{"compound": "monoclinic sodium metathioantimonite", "experimental value": "band gap = 1.73 eV (monoclinic, powder, 300 K, UV-Vis diffuse reflectance)", "method": "HSE06", "theoretical energy band gap [eV]": 1.7}
{"compound": "rock-salt YbS", "space_group": "Fm-3m", "system": "on the r2SCAN structure", "experimental value": "optical gap = 1.1 eV (optical absorption)", "method": "r²SCAN+U, with Yb²⁺ and U = 5 eV", "theoretical energy band gap [eV]": 0.5}
{"compound": "tetraindium tritelluride", "space_group": "Pnnm, #58", "system": "on the r2SCAN+rVV10 structure", "experimental value": "band gap = 0.48 eV", "method": "G0W0 from r²SCAN", "theoretical energy band gap [eV]": 0.6}
{"compound": "tetraboron carbide", "space_group": "Cm, #8", "system": "on the r2SCAN structure", "experimental value": "B4C (R-3m): band gap = 2.09 eV (boron carbide, exact stoichiometry not stated; later revised value)", "method": "G0W0 from r²SCAN", "theoretical energy band gap [eV]": 4.0}
{"compound": "Ba2V2Te2O11", "space_group": "P21/m, #11", "system": "on the r2SCAN structure", "method": "B3LYP", "theoretical energy band gap [eV]": 4.9}
{"compound": "AsSeI", "space_group": "P21/c, #14", "method": "OFR2", "theoretical energy band gap [eV]": 1.2}
{"compound": "NaAsS2", "space_group": "P21/c, #14", "experimental value": "band gap = 2.23 eV", "method": "r²SCANh", "theoretical energy band gap [eV]": 2.1}
{"compound": "RbPSe6", "space_group": "Pca21, #29", "method": "B3LYP", "remark": "it relaxed far from the starting structure", "theoretical energy band gap [eV]": 3.0}